DFT-LDA gives Pb2Ni3Se2 shandite (compare: mixture) a LDA equilibrium volume of 17.61 Å³ per atom, a formation energy in the local density approximation of -0.267 eV/atom and a largest magnetic moment on any atom from DFT-LDA of 0.00 μB. Experimentally, it has a volume of 18.59 Å³/atom (diffraction).
r2SCAN meta-GGA predicts that Al2SiCN2 (Cmc2_1, #36) has a total magnetic moment per atom of 0.0 μB per atom.